First-principles data

As measured, RuTi (Pm-3m) at ambient pressure has a volume of 14.47 Å³/atom (diffraction). According to PBEsol, B2 RuTi (No. 221) (under an applied pressure of 1.5 GPa) has a volume per atom of 14.0 Å³ per atom.
At the r2SCAN level, AsCHfTi (No. 123) shows a lowest q = 0 optical phonon frequency ν_opt (minus sign if imaginary) of -175.2 cm^-1.
According to r2SCAN, C₂MoV (No. 166) has an enthalpy of formation of -0.26 eV per atom.
At the revPBE level, cubic Na₃SbSe₄ (ε_biax = +1.5% in the (001) plane) shows a ΔE vs. the undeformed cell of 1.147 meV per atom and a mean in-plane stress σ_∥ (positive = tensile) of 0.411 GPa.
In experiments on unstrained AlSb (zincblende, F-43m), the band gap is 1.58 eV (300 K). At the HSEsol level, AlSb (No. 216) (+3.6% [001]/[110] shear strain) shows a calculated band gap of 1.53 eV.
According to PBEsol, AlGa₃N₄ (No. 121) has an effective mass of electrons of 0.21 mₑ.
At the PET-OMat-S (machine-learned potential) level, hexagonal LiO (P63/mmc) (-3% biaxial strain in the (11-20) plane) shows a ΔE vs. the undeformed cell of 8.939 meV per atom and a mean in-plane stress σ_∥ (positive = tensile) of -6.100 GPa.
At the B3LYP level, BaF₆Ti (No. 166) shows a calculated band gap of 6.73 eV.